Relaxed structures from a DFT study of interstitial Pd in ZnTe (F-43m)

They can include metastable forms and reference structures, such as a clean host or a free molecule. Learned potentials proposed many of the starting structures, and made any amorphous part.

A periodic cell (PdTe27Zn27, charge +2), relaxed in r2SCAN+rVV10 with forces of up to 0.14 eV/Å left:
55
Lattice="9.1221 0 -9.1221 0 9.1221 -9.1221 9.1221 9.1221 0" pbc="T T T"
Te 10.658 10.594 -16.748
Te 13.68 13.659 -16.748
Te 16.745 16.671 -16.747
Zn 12.161 9.131 -15.177
Zn 15.185 12.193 -15.182
Te 10.641 7.583 -13.674
Te 7.608 10.634 -13.678
Te 13.671 10.636 -13.669
Te 10.518 13.653 -13.69
Te 16.747 13.66 -13.678
Te 13.695 16.824 -13.694
Pd 12.953 14.348 -12.947
Zn 6.15 6.13 -12.203
Zn 12.161 6.084 -12.159
Zn 9.117 9.112 -12.174
Zn 15.18 9.128 -12.16
Zn 12.114 12.098 -12.103
Te 16.749 10.593 -10.66
Te 7.606 13.672 -10.651
Te 10.662 16.698 -10.661
Te 10.64 4.551 -10.64
Te 7.587 7.597 -10.62
Te 13.676 7.581 -10.641
Te 10.608 10.602 -10.606
Te 4.571 10.651 -10.64
Te 13.69 13.656 -10.51
Zn 6.18 2.985 -9.109
Zn 3.041 6.133 -9.075
Zn 9.13 6.084 -9.13
Zn 12.177 9.11 -9.115
Zn 6.074 9.153 -9.109
Zn 9.11 12.192 -9.104
Zn 9.151 18.214 -9.149
Te 7.598 4.563 -7.597
Te 4.571 7.619 -7.574
Te 10.621 7.594 -7.588
Te 13.678 10.633 -7.609
Te 7.59 10.651 -7.588
Te 10.651 13.673 -7.598
Zn 6.184 0.05 -6.183
Zn 9.11 2.986 -6.176
Zn 3.05 3.06 -6.076
Zn 0.017 6.08 -6.072
Zn 6.073 6.092 -6.069
Zn 12.206 6.128 -6.149
Zn 9.114 9.152 -6.072
Te 4.561 4.556 -4.559
Te 7.578 7.618 -4.571
Te 10.641 10.651 -4.569
Zn 3.027 0.058 -3.026
Zn 0.017 3.045 -3.033
Zn 6.08 3.061 -3.046
Zn 9.084 6.132 -3.042
Zn 3.035 3.045 -0.014
Zn 6.075 6.078 -0.016

A periodic cell (PdTe27Zn27, charge +2, atomic moments summing to 1.4 μB), relaxed in r2SCAN+rVV10 with forces of up to 0.11 eV/Å left:
55
Lattice="9.1221 0 -9.1221 0 9.1221 -9.1221 9.1221 9.1221 0" pbc="T T T"
Te 10.666 10.604 -16.751
Te 16.754 16.685 -16.756
Te 13.685 13.674 -16.745
Zn 12.161 9.12 -15.191
Zn 15.177 12.189 -15.177
Te 10.645 7.591 -13.68
Te 7.615 10.644 -13.678
Te 13.679 10.62 -13.681
Te 10.535 13.659 -13.686
Te 16.746 13.673 -13.692
Te 13.687 16.859 -13.696
Pd 13.003 14.376 -13.003
Zn 9.134 3.054 -12.155
Zn 6.171 6.131 -12.183
Zn 12.161 6.089 -12.16
Zn 9.121 9.117 -12.175
Zn 15.191 9.121 -12.162
Zn 12.144 12.099 -12.122
Te 16.752 10.604 -10.671
Te 10.654 16.688 -10.654
Te 10.644 4.557 -10.645
Te 7.601 7.614 -10.617
Te 13.68 7.591 -10.647
Te 4.567 10.645 -10.635
Te 10.619 10.62 -10.621
Te 7.589 13.658 -10.635
Te 13.684 13.658 -10.527
Zn 6.181 2.982 -9.105
Zn 12.154 3.053 -9.131
Zn 3.012 6.102 -9.068
Zn 9.123 6.077 -9.127
Zn 6.058 9.145 -9.096
Zn 12.18 9.12 -9.119
Zn 9.102 12.175 -9.097
Zn 9.147 18.223 -9.146
Te 7.602 4.563 -7.595
Te 4.564 7.592 -7.587
Te 10.613 7.614 -7.607
Te 7.586 10.642 -7.584
Te 13.683 10.643 -7.612
Te 10.638 13.659 -7.588
Zn 6.189 0.04 -6.177
Zn 9.112 2.983 -6.169
Zn 12.188 6.147 -6.168
Zn 3.047 3.051 -6.066
Zn 0.02 6.085 -6.075
Zn 6.066 6.085 -6.064
Zn 9.099 9.146 -6.053
Te 4.558 4.551 -4.555
Te 7.591 7.589 -4.563
Te 10.64 10.643 -4.567
Zn 3.003 0.049 -2.995
Zn 6.07 3.05 -3.042
Zn 9.073 6.1 -3.007
Zn 6.074 6.085 -0.015

A periodic cell (PdTe27Zn27, charge +4), relaxed in r2SCAN+rVV10 with forces of up to 0.12 eV/Å left:
55
Lattice="9.1221 0 -9.1221 0 9.1221 -9.1221 9.1221 9.1221 0" pbc="T T T"
Te 10.663 10.654 -16.696
Te 13.664 13.671 -16.74
Te 16.697 16.686 -16.723
Zn 9.116 6.1 -15.188
Zn 12.135 9.103 -15.193
Zn 15.154 12.164 -15.217
Te 13.631 16.698 -13.807
Te 10.625 7.582 -13.682
Te 13.67 10.605 -13.695
Te 10.621 13.675 -13.678
Te 16.697 13.654 -13.702
Te 7.606 10.654 -13.642
Zn 6.17 6.08 -12.153
Zn 12.14 6.086 -12.17
Zn 9.114 9.105 -12.175
Zn 15.16 9.107 -12.158
Zn 12.088 12.094 -12.216
Zn 9.121 3.056 -12.136
Pd 12.897 15.934 -11.398
Te 10.624 4.559 -10.65
Te 13.648 7.583 -10.651
Te 16.698 10.619 -10.667
Te 13.647 13.525 -10.672
Te 10.49 16.716 -10.687
Te 7.598 7.603 -10.616
Te 10.604 10.605 -10.633
Te 4.548 10.669 -10.635
Te 7.561 13.675 -10.64
Zn 9.088 12.171 -9.153
Zn 12.131 3.072 -9.138
Zn 9.115 6.077 -9.138
Zn 15.161 6.094 -9.143
Zn 6.05 9.144 -9.143
Zn 12.144 9.11 -9.142
Zn 9.068 0.099 -9.002
Zn 6.163 3.007 -9.006
Zn 3.02 6.103 -9.007
Te 7.618 4.57 -7.569
Te 4.574 7.61 -7.586
Te 10.598 7.601 -7.623
Te 7.576 10.644 -7.609
Te 13.635 10.618 -7.603
Te 10.607 13.66 -7.613
Zn 12.083 6.047 -6.154
Zn 6.168 0.099 -6.109
Zn 9.113 3.042 -6.07
Zn 3.043 3.063 -6.065
Zn 6.048 6.074 -6.074
Zn 9.083 9.126 -6.101
Te 4.533 4.561 -4.562
Te 7.553 7.604 -4.586
Te 10.602 10.63 -4.588
Zn 6.046 3.073 -3.054
Zn 9.023 6.051 -3.103
Zn 3.023 0.103 -3.031

A periodic cell (PdTe27Zn27), relaxed in r2SCAN+rVV10 with forces of up to 0.15 eV/Å left:
55
Lattice="9.1221 0 -9.1221 0 9.1221 -9.1221 9.1221 9.1221 0" pbc="T T T"
Te 10.661 10.604 -16.754
Te 16.759 16.692 -16.761
Te 13.671 13.689 -16.731
Zn 12.172 9.124 -15.189
Zn 15.177 12.191 -15.175
Te 10.643 7.598 -13.679
Te 7.602 10.629 -13.684
Te 13.672 10.634 -13.668
Te 10.509 13.661 -13.726
Te 16.728 13.692 -13.671
Te 13.707 16.847 -13.71
Pd 12.966 14.387 -12.961
Zn 9.124 3.054 -12.167
Zn 12.162 6.085 -12.16
Zn 9.128 9.126 -12.163
Zn 6.113 6.119 -12.14
Zn 12.142 12.137 -12.126
Te 16.756 10.601 -10.661
Te 10.679 16.68 -10.677
Te 10.639 4.561 -10.64
Te 7.604 7.618 -10.627
Te 13.681 7.596 -10.644
Te 10.629 10.64 -10.627
Te 4.566 10.653 -10.638
Te 7.593 13.673 -10.636
Te 13.729 13.668 -10.501
Zn 9.172 18.2 -9.168
Zn 6.158 2.962 -9.097
Zn 12.168 3.052 -9.125
Zn 3.043 6.09 -9.079
Zn 9.12 6.085 -9.12
Zn 6.077 9.141 -9.108
Zn 12.165 9.123 -9.126
Zn 9.111 12.173 -9.105
Te 7.601 4.555 -7.602
Te 4.568 7.608 -7.585
Te 10.627 7.614 -7.606
Te 13.683 10.628 -7.603
Te 7.584 10.657 -7.582
Te 10.638 13.674 -7.588
Zn 6.162 0.014 -6.16
Zn 9.098 2.965 -6.156
Zn 3.047 3.045 -6.079
Zn 0.006 6.075 -6.068
Zn 6.082 6.083 -6.075
Zn 12.143 6.112 -6.114
Zn 9.113 9.138 -6.076
Te 4.561 4.557 -4.559
Te 7.593 7.605 -4.564
Te 10.635 10.654 -4.566
Zn 3.038 0.04 -3.038
Zn 6.083 3.046 -3.044
Zn 9.092 6.085 -3.04
Zn 6.072 9.12 -3.049
Zn 6.071 6.073 -0.005

A periodic cell (PdTe27Zn27, charge +1, atomic moments summing to 0.7 μB), relaxed in r2SCAN+rVV10:
55
Lattice="9.1221 0 -9.1221 0 9.1221 -9.1221 9.1221 9.1221 0" pbc="T T T"
Te 10.66 10.599 -16.75
Te 16.754 16.679 -16.754
Te 13.678 13.671 -16.745
Zn 12.164 9.126 -15.178
Zn 15.176 12.195 -15.174
Te 10.641 7.589 -13.675
Te 7.609 10.633 -13.682
Te 13.667 10.641 -13.667
Te 10.513 13.662 -13.703
Te 16.744 13.671 -13.677
Te 13.704 16.837 -13.7
Pd 12.973 14.342 -12.967
Zn 6.144 6.128 -12.188
Zn 12.159 6.08 -12.157
Zn 9.117 9.112 -12.167
Zn 15.179 9.125 -12.162
Zn 12.114 12.11 -12.106
Te 16.751 10.597 -10.661
Te 10.671 16.691 -10.671
Te 10.639 4.554 -10.639
Te 7.593 7.605 -10.619
Te 13.676 7.588 -10.641
Te 10.61 10.616 -10.608
Te 4.569 10.653 -10.641
Te 7.6 13.675 -10.648
Te 13.704 13.661 -10.508
Zn 9.157 18.208 -9.154
Zn 6.172 2.977 -9.106
Zn 3.043 6.116 -9.079
Zn 9.125 6.079 -9.123
Zn 6.073 9.15 -9.105
Zn 12.171 9.11 -9.115
Zn 9.105 12.186 -9.1
Te 7.597 4.56 -7.596
Te 4.567 7.62 -7.578
Te 10.62 7.604 -7.593
Te 13.683 10.633 -7.609
Te 7.583 10.657 -7.582
Te 10.648 13.675 -7.596
Zn 6.179 0.037 -6.176
Zn 9.109 2.979 -6.166
Zn 3.052 3.052 -6.078
Zn 0.017 6.074 -6.072
Zn 6.075 6.09 -6.071
Zn 12.193 6.13 -6.141
Zn 9.11 9.149 -6.071
Te 4.561 4.56 -4.559
Te 7.579 7.62 -4.567
Te 10.643 10.652 -4.569
Zn 3.032 0.047 -3.029
Zn 0.014 3.042 -3.037
Zn 6.082 3.052 -3.047
Zn 9.083 6.117 -3.043
Zn 3.038 3.043 -0.011
Zn 6.075 6.073 -0.016

A periodic cell (PdTe27Zn27, charge +3, atomic moments summing to 0.7 μB), relaxed in r2SCAN+rVV10 with forces of up to 0.12 eV/Å left:
55
Lattice="9.1221 0 -9.1221 0 9.1221 -9.1221 9.1221 9.1221 0" pbc="T T T"
Te 13.668 13.66 -16.756
Te 10.674 10.658 -16.688
Te 16.714 16.685 -16.735
Zn 9.163 12.198 -15.164
Te 13.681 16.72 -13.829
Te 10.631 7.566 -13.696
Te 13.67 10.603 -13.715
Te 7.637 10.656 -13.651
Te 16.711 13.634 -13.718
Te 10.664 13.701 -13.66
Zn 6.159 6.072 -12.196
Zn 9.123 9.085 -12.175
Zn 15.17 9.11 -12.176
Zn 12.119 12.089 -12.204
Pd 12.837 15.826 -11.489
Te 10.628 4.537 -10.662
Te 13.662 7.58 -10.665
Te 4.556 10.63 -10.65
Te 10.612 10.602 -10.652
Te 16.713 10.61 -10.666
Te 7.567 13.662 -10.654
Te 10.496 16.723 -10.652
Te 7.589 7.58 -10.647
Te 13.691 13.5 -10.638
Zn 9.112 6.068 -9.156
Zn 15.172 6.088 -9.152
Zn 12.151 9.108 -9.154
Zn 9.092 12.153 -9.159
Zn 6.065 9.115 -9.14
Zn 9.075 0.124 -8.998
Zn 6.202 2.99 -8.998
Zn 3.006 6.08 -9.048
Te 7.639 4.562 -7.567
Te 4.558 7.579 -7.615
Te 10.606 7.592 -7.645
Te 7.58 10.626 -7.622
Te 13.661 10.609 -7.613
Te 10.611 13.634 -7.619
Zn 12.115 6.069 -6.178
Zn 6.204 0.123 -6.128
Zn 3.044 3.041 -6.081
Zn 0.001 6.082 -6.085
Zn 6.05 6.067 -6.094
Zn 3.03 9.084 -6.083
Zn 9.091 9.113 -6.112
Zn 6.042 12.154 -6.112
Te 4.543 4.538 -4.577
Te 7.556 7.593 -4.598
Te 10.615 10.606 -4.592
Zn 6.052 3.05 -3.059
Zn 3.026 6.07 -3.057
Zn 9.021 6.069 -3.089
Zn 3.034 0.075 -3.045
Zn 0.004 3.04 -3.039
Zn 3.024 3.049 -0.031

A periodic cell (PdTe27Zn27, charge +2), relaxed in r2SCAN+rVV10 with forces of up to 0.15 eV/Å left:
55
Lattice="9.1221 0 -9.1221 0 9.1221 -9.1221 9.1221 9.1221 0" pbc="T T T"
Te 10.76 10.639 -16.752
Te 13.681 13.692 -16.705
Te 16.691 16.603 -16.713
Pd 8.337 9.875 -15.967
Zn 15.198 12.163 -15.2
Te 10.592 7.626 -13.708
Te 13.682 10.643 -13.671
Te 10.626 13.65 -13.677
Te 16.696 13.663 -13.664
Te 13.654 16.685 -13.662
Te 7.565 10.659 -13.538
Zn 12.114 6.139 -12.194
Zn 15.197 9.132 -12.168
Zn 6.083 6.084 -12.136
Zn 9.127 9.122 -12.106
Zn 12.163 12.166 -12.146
Te 10.591 4.591 -10.686
Te 13.635 7.622 -10.668
Te 7.576 7.603 -10.623
Te 4.538 10.636 -10.649
Te 10.636 10.648 -10.622
Te 16.708 10.631 -10.65
Te 7.593 13.687 -10.626
Te 13.678 13.67 -10.627
Te 10.634 16.679 -10.646
Zn 12.198 3.198 -9.218
Zn 15.117 6.092 -9.193
Zn 6.086 3.034 -9.105
Zn 3.042 6.08 -9.099
Zn 9.111 6.115 -9.119
Zn 12.14 9.138 -9.104
Zn 6.072 9.151 -9.109
Zn 9.105 12.164 -9.106
Te 7.575 4.583 -7.612
Te 4.557 7.6 -7.608
Te 10.626 7.601 -7.596
Te 7.59 10.638 -7.593
Te 13.654 10.646 -7.596
Te 10.629 13.67 -7.603
Zn 9.101 3.127 -6.111
Zn 6.066 6.113 -6.077
Zn 12.126 6.09 -6.088
Zn 3.073 9.121 -6.059
Zn 9.103 9.126 -6.076
Zn 12.124 12.154 -6.083
Zn 5.979 0.054 -5.995
Zn 9.121 15.16 -6.046
Te 4.497 4.593 -4.595
Te 7.587 7.595 -4.559
Te 10.623 10.625 -4.56
Zn 9.093 6.083 -3.058
Zn 9.102 12.148 -3.05
Zn 5.974 3.191 -3.005
Zn 12.133 9.136 -3.039
Zn 9.162 9.141 -0.067

A periodic cell (PdTe27Zn27, charge +2), relaxed in r2SCAN+rVV10 with forces of up to 0.15 eV/Å left:
55
Lattice="9.1221 0 -9.1221 0 9.1221 -9.1221 9.1221 9.1221 0" pbc="T T T"
Te 16.722 16.739 -16.764
Te 10.65 10.642 -16.749
Te 13.712 13.67 -16.747
Zn 6.117 9.149 -15.207
Zn 9.15 12.158 -15.193
Zn 12.219 15.181 -15.184
Te 10.687 7.598 -13.674
Te 7.633 10.627 -13.679
Te 13.71 10.552 -13.68
Te 16.88 13.642 -13.728
Te 10.66 13.671 -13.685
Te 13.707 16.74 -13.7
Pd 14.37 13.05 -13.009
Zn 6.127 6.183 -12.189
Zn 3.07 9.145 -12.163
Zn 9.141 9.121 -12.175
Zn 6.115 12.16 -12.164
Zn 9.135 15.193 -12.176
Zn 12.108 12.178 -12.094
Te 16.732 10.649 -10.666
Te 7.63 13.665 -10.652
Te 10.635 16.74 -10.678
Te 10.694 4.545 -10.64
Te 7.649 7.56 -10.632
Te 13.707 7.582 -10.64
Te 4.599 10.623 -10.65
Te 10.658 10.595 -10.619
Te 13.692 13.668 -10.512
Zn 6.142 3.028 -9.078
Zn 9.178 6.061 -9.105
Zn 3.002 6.208 -9.097
Zn 6.099 9.113 -9.144
Zn 12.216 9.113 -9.099
Zn 3.083 12.153 -9.132
Zn 9.147 12.187 -9.127
Zn 6.109 15.191 -9.145
Te 7.643 4.55 -7.583
Te 4.603 7.598 -7.589
Te 10.691 7.572 -7.59
Te 7.65 10.591 -7.625
Te 13.708 10.636 -7.59
Te 10.67 13.676 -7.604
Zn 0.053 6.206 -6.151
Zn 6.157 12.158 -6.176
Zn 3.081 3.06 -6.074
Zn 6.115 6.073 -6.074
Zn 3.02 9.128 -6.137
Zn 9.175 9.112 -6.072
Te 4.6 4.548 -4.558
Te 7.637 7.585 -4.573
Te 10.689 10.63 -4.577
Zn 0.078 3.019 -3.017
Zn 3.084 6.072 -3.044
Zn 6.131 9.086 -3.026
Zn 0.007 0.033 -0.028

A periodic cell (PdTe27Zn27, charge +2, atomic moments summing to 1.4 μB), relaxed in r2SCAN+rVV10 with forces of up to 0.11 eV/Å left:
55
Lattice="9.1221 0 -9.1221 0 9.1221 -9.1221 9.1221 9.1221 0" pbc="T T T"
Te 10.748 10.665 -16.704
Te 13.667 13.684 -16.708
Te 16.705 16.59 -16.715
Pd 8.297 9.909 -16.002
Te 10.605 7.62 -13.701
Te 13.685 10.652 -13.666
Te 10.649 13.687 -13.654
Te 16.7 13.662 -13.669
Te 13.668 16.706 -13.656
Te 7.602 10.667 -13.553
Zn 12.115 6.11 -12.188
Zn 6.087 6.078 -12.138
Zn 9.145 9.11 -12.1
Zn 12.166 12.163 -12.14
Te 10.583 4.59 -10.676
Te 13.627 7.62 -10.677
Te 16.689 10.638 -10.653
Te 7.577 7.608 -10.63
Te 4.537 10.639 -10.647
Te 10.64 10.651 -10.62
Te 7.593 13.684 -10.635
Te 13.678 13.679 -10.625
Te 10.644 16.706 -10.634
Zn 12.175 3.156 -9.222
Zn 15.094 6.076 -9.211
Zn 6.083 3.038 -9.098
Zn 3.04 6.078 -9.094
Zn 9.103 6.113 -9.112
Zn 6.073 9.146 -9.109
Zn 12.134 9.123 -9.107
Zn 9.1 12.161 -9.106
Te 7.578 4.587 -7.608
Te 4.553 7.608 -7.609
Te 10.621 7.604 -7.596
Te 7.588 10.64 -7.595
Te 13.652 10.639 -7.613
Te 10.633 13.662 -7.604
Zn 9.116 3.148 -6.076
Zn 6.071 6.113 -6.083
Zn 12.137 6.105 -6.093
Zn 9.103 9.129 -6.079
Zn 12.135 12.148 -6.076
Zn 6.077 12.161 -6.082
Zn 0.017 6.03 -6.04
Zn 3.083 9.11 -6.04
Zn 15.099 9.14 -6.041
Te 4.507 4.592 -4.602
Te 7.587 7.603 -4.564
Te 10.619 10.633 -4.564
Zn 6.073 9.121 -3.052
Zn 5.962 3.159 -3.01
Zn 9.089 6.104 -3.046
Zn 12.133 9.145 -3.043
Zn 9.105 12.145 -3.045
Zn 9.134 9.139 -0.081

A periodic cell (PdTe27Zn27), relaxed in r2SCAN+rVV10 with forces of up to 0.13 eV/Å left:
55
Lattice="9.1221 0 -9.1221 0 9.1221 -9.1221 9.1221 9.1221 0" pbc="T T T"
Te 10.634 10.63 -16.737
Te 16.738 16.735 -16.743
Te 13.742 13.661 -16.64
Zn 12.184 15.194 -15.206
Te 10.624 7.619 -13.73
Te 13.706 10.621 -13.721
Te 7.575 10.665 -13.689
Te 10.66 13.657 -13.706
Te 16.739 13.662 -13.717
Te 13.705 16.708 -13.704
Zn 12.133 6.127 -12.231
Zn 9.109 9.143 -12.199
Zn 12.19 12.151 -12.19
Zn 9.151 15.177 -12.187
Zn 15.22 15.189 -12.185
Zn 12.186 18.22 -12.184
Te 10.535 4.538 -10.711
Te 7.608 7.594 -10.68
Te 13.716 7.71 -10.701
Te 4.555 10.614 -10.658
Te 10.652 10.635 -10.681
Te 16.739 10.619 -10.681
Te 7.628 13.674 -10.664
Te 13.698 13.665 -10.668
Te 10.657 16.701 -10.67
Pd 13.073 5.169 -10.05
Zn 9.106 6.076 -9.15
Zn 6.087 9.107 -9.162
Zn 9.142 12.153 -9.159
Zn 15.221 12.15 -9.154
Zn 12.17 9.144 -9.146
Zn 3.024 12.12 -9.114
Zn 12.175 15.192 -9.145
Te 10.692 7.547 -7.665
Te 7.647 10.586 -7.651
Te 7.604 4.543 -7.628
Te 4.572 7.587 -7.633
Te 13.696 10.638 -7.629
Te 10.65 13.666 -7.632
Zn 6.09 0.01 -6.095
Zn 9.115 3.044 -6.09
Zn 6.081 6.062 -6.114
Zn 3.06 9.12 -6.118
Zn 9.18 9.066 -6.149
Zn 6.167 12.086 -6.103
Zn 12.176 12.156 -6.116
Zn 9.128 15.193 -6.118
Te 4.544 4.565 -4.601
Te 7.649 7.554 -4.622
Te 10.674 10.589 -4.618
Zn 6.171 9.122 -3.148
Zn 9.123 12.086 -3.139
Zn 6.035 3.085 -3.029
Zn 6.144 6.115 -0.027
Zn 9.143 9.116 -0.039

A periodic cell (PdTe27Zn27), relaxed in r2SCAN+rVV10 with forces of up to 0.20 eV/Å left:
55
Lattice="9.1221 0 -9.1221 0 9.1221 -9.1221 9.1221 9.1221 0" pbc="T T T"
Te 10.67 10.607 -16.77
Te 13.794 13.642 -16.705
Te 16.74 16.703 -16.738
Zn 6.117 9.129 -15.222
Zn 12.203 15.219 -15.16
Te 7.657 10.661 -13.751
Te 10.638 7.582 -13.713
Te 13.672 10.589 -13.674
Te 10.666 13.671 -13.66
Te 16.726 13.653 -13.7
Te 13.722 16.721 -13.692
Zn 9.131 9.133 -12.203
Zn 12.167 12.131 -12.158
Zn 9.134 15.189 -12.153
Zn 15.219 15.181 -12.173
Te 10.6 4.524 -10.763
Te 7.598 7.611 -10.679
Te 4.593 10.625 -10.696
Te 7.61 13.659 -10.655
Te 13.685 13.661 -10.662
Te 10.658 16.714 -10.66
Te 13.659 7.544 -10.635
Te 10.643 10.613 -10.648
Te 16.699 10.594 -10.645
Zn 9.067 6.106 -9.155
Zn 3.095 12.113 -9.206
Zn 6.084 9.124 -9.135
Zn 12.166 9.106 -9.13
Zn 9.13 12.149 -9.132
Zn 15.184 12.139 -9.14
Zn 6.104 15.192 -9.13
Zn 12.171 15.195 -9.143
Zn 9.13 18.227 -9.132
Pd 11.141 5.01 -8.103
Te 7.559 4.55 -7.633
Te 4.561 7.59 -7.627
Te 10.619 7.667 -7.579
Te 7.608 10.616 -7.613
Te 13.682 10.614 -7.614
Te 10.652 13.661 -7.623
Zn 9.201 3.107 -6.173
Zn 6.058 6.068 -6.096
Zn 3.034 9.105 -6.103
Zn 12.161 12.145 -6.099
Zn 9.127 15.18 -6.1
Zn 9.068 9.118 -6.034
Zn 6.1 12.092 -6.04
Te 4.556 4.535 -4.579
Te 10.644 10.615 -4.575
Te 7.58 7.551 -4.549
Zn 6.126 3.039 -3.096
Zn 3.033 6.07 -3.074
Zn 12.175 9.111 -3.064
Zn 9.07 12.087 -3.072
Zn 6.056 9.067 -3.024

A periodic cell (PdTe27Zn27), relaxed in r2SCAN+rVV10 with forces of up to 0.13 eV/Å left:
55
Lattice="9.1221 0 -9.1221 0 9.1221 -9.1221 9.1221 9.1221 0" pbc="T T T"
Te 16.681 16.612 -16.752
Te 10.742 10.677 -16.71
Te 13.656 13.683 -16.735
Pd 8.161 10.057 -16.14
Zn 15.181 12.172 -15.212
Zn 15.148 18.222 -15.156
Zn 9.156 12.219 -15.148
Te 10.586 7.629 -13.72
Te 13.68 10.647 -13.672
Te 16.7 13.672 -13.684
Te 7.591 10.683 -13.56
Te 10.664 13.696 -13.64
Te 13.675 16.703 -13.65
Zn 12.101 6.133 -12.201
Zn 15.2 9.138 -12.16
Zn 18.214 12.16 -12.169
Zn 6.082 6.064 -12.132
Zn 9.117 9.122 -12.127
Zn 12.176 12.165 -12.128
Te 10.592 4.595 -10.676
Te 13.632 7.625 -10.672
Te 7.584 7.603 -10.625
Te 10.63 10.644 -10.626
Te 16.722 10.633 -10.642
Te 4.532 10.652 -10.645
Te 7.569 13.682 -10.648
Te 13.706 13.657 -10.598
Te 10.656 16.703 -10.632
Zn 12.135 3.114 -9.188
Zn 15.115 6.075 -9.189
Zn 9.151 18.223 -9.158
Zn 6.119 3.008 -9.06
Zn 3.049 6.066 -9.1
Zn 9.1 6.101 -9.102
Zn 6.061 9.143 -9.122
Zn 12.144 9.139 -9.106
Zn 9.091 12.17 -9.124
Te 7.61 4.573 -7.572
Te 4.559 7.601 -7.6
Te 10.633 7.602 -7.59
Te 7.584 10.64 -7.598
Te 13.659 10.632 -7.581
Te 10.621 13.671 -7.606
Zn 6.079 6.1 -6.08
Zn 12.161 6.091 -6.077
Zn 3.062 9.12 -6.064
Zn 9.107 9.127 -6.075
Zn 12.134 12.16 -6.088
Zn 9.101 15.181 -6.085
Te 4.503 4.597 -4.588
Te 10.625 10.639 -4.557
Te 7.592 7.601 -4.549
Zn 3.024 0.012 -3.038
Zn 5.987 3.115 -3.041
Zn 9.105 6.09 -3.022

A periodic cell (PdTe27Zn27, charge +3, atomic moments summing to 0.7 μB), relaxed in r2SCAN+rVV10 with forces of up to 0.12 eV/Å left:
55
Lattice="9.1221 0 -9.1221 0 9.1221 -9.1221 9.1221 9.1221 0" pbc="T T T"
Te 10.656 10.623 -16.721
Te 13.679 13.668 -16.738
Te 16.726 16.691 -16.749
Zn 9.141 6.173 -15.198
Zn 6.119 9.121 -15.185
Zn 9.141 12.152 -15.202
Zn 12.165 15.182 -15.201
Te 10.668 7.604 -13.673
Te 7.622 10.621 -13.688
Te 13.685 10.614 -13.676
Te 10.656 13.654 -13.689
Te 16.617 13.661 -13.7
Te 13.696 16.698 -13.701
Zn 9.133 9.134 -12.17
Zn 6.108 12.145 -12.176
Zn 12.168 12.16 -12.176
Zn 9.142 15.175 -12.181
Zn 9.119 3.053 -12.069
Zn 6.068 6.186 -12.056
Zn 3.152 9.093 -12.066
Te 10.665 10.614 -10.658
Te 7.601 13.665 -10.665
Te 10.641 16.695 -10.654
Te 10.675 4.551 -10.624
Te 7.655 7.608 -10.604
Te 13.695 7.581 -10.647
Te 4.609 10.643 -10.607
Te 16.73 10.601 -10.648
Te 13.703 13.645 -10.642
Zn 3.159 6.187 -9.158
Zn 9.089 12.119 -9.193
Zn 6.116 3.049 -9.112
Zn 9.136 6.056 -9.101
Zn 0.04 9.127 -9.11
Zn 6.114 9.131 -9.095
Zn 12.157 9.106 -9.136
Zn 3.044 12.152 -9.111
Te 10.648 13.652 -7.739
Te 7.622 4.528 -7.593
Te 4.609 7.602 -7.561
Te 10.664 7.562 -7.607
Te 7.632 10.632 -7.586
Te 13.706 10.595 -7.622
Zn 3.155 3.032 -6.106
Zn 6.111 6.049 -6.08
Zn 3.048 9.134 -6.086
Zn 9.097 9.053 -6.114
Zn 6.033 12.124 -6.125
Pd 9.911 12.904 -5.324
Te 7.605 7.555 -4.551
Te 10.649 10.491 -4.569
Te 4.588 4.538 -4.544
Zn 3.052 6.076 -3.055
Zn 6.087 9.107 -3.061
Zn 6.081 6.063 -0.017

A periodic cell (PdTe27Zn27, charge +2), relaxed in r2SCAN+rVV10 with forces of up to 0.12 eV/Å left:
55
Lattice="9.1221 0 -9.1221 0 9.1221 -9.1221 9.1221 9.1221 0" pbc="T T T"
Te 13.666 13.667 -16.752
Te 10.616 10.609 -16.747
Te 16.698 16.698 -16.734
Zn 12.116 9.103 -15.222
Zn 9.108 12.121 -15.208
Zn 15.176 12.186 -15.219
Zn 12.183 15.167 -15.177
Te 10.609 7.571 -13.704
Te 7.565 10.612 -13.699
Te 13.622 10.652 -13.733
Te 10.591 13.673 -13.715
Te 16.708 13.655 -13.702
Te 13.677 16.7 -13.688
Zn 12.127 6.088 -12.184
Zn 9.085 9.101 -12.201
Zn 15.108 9.238 -12.156
Zn 12.112 12.18 -12.199
Zn 15.197 15.186 -12.185
Zn 12.158 18.211 -12.151
Zn 6.075 12.133 -12.149
Zn 9.131 15.173 -12.126
Te 10.638 4.498 -10.667
Te 7.582 7.571 -10.674
Te 13.645 7.587 -10.664
Te 10.58 10.645 -10.696
Te 13.631 13.68 -10.684
Te 4.553 10.595 -10.636
Te 16.703 10.63 -10.642
Te 7.562 13.666 -10.643
Te 10.623 16.702 -10.631
Zn 9.18 6.09 -9.216
Zn 12.149 9.23 -9.201
Zn 15.115 12.161 -9.197
Zn 15.178 6.095 -9.135
Zn 6.084 9.073 -9.108
Zn 18.21 9.104 -9.127
Zn 3.038 12.134 -9.116
Zn 9.099 12.181 -9.145
Zn 12.131 15.189 -9.119
Te 7.569 4.461 -7.616
Te 4.518 7.574 -7.609
Te 10.735 7.561 -7.631
Te 13.665 10.627 -7.609
Te 7.559 10.656 -7.64
Te 10.615 13.652 -7.612
Pd 8.213 6.965 -6.951
Zn 15.183 9.104 -6.1
Zn 9.084 9.234 -6.104
Zn 12.122 12.146 -6.106
Zn 9.098 15.19 -6.103
Zn 5.968 6.075 -6.017
Te 10.631 10.591 -4.556
Te 4.516 4.493 -4.546
Te 7.55 7.565 -4.44
Zn 9.087 12.147 -3.066
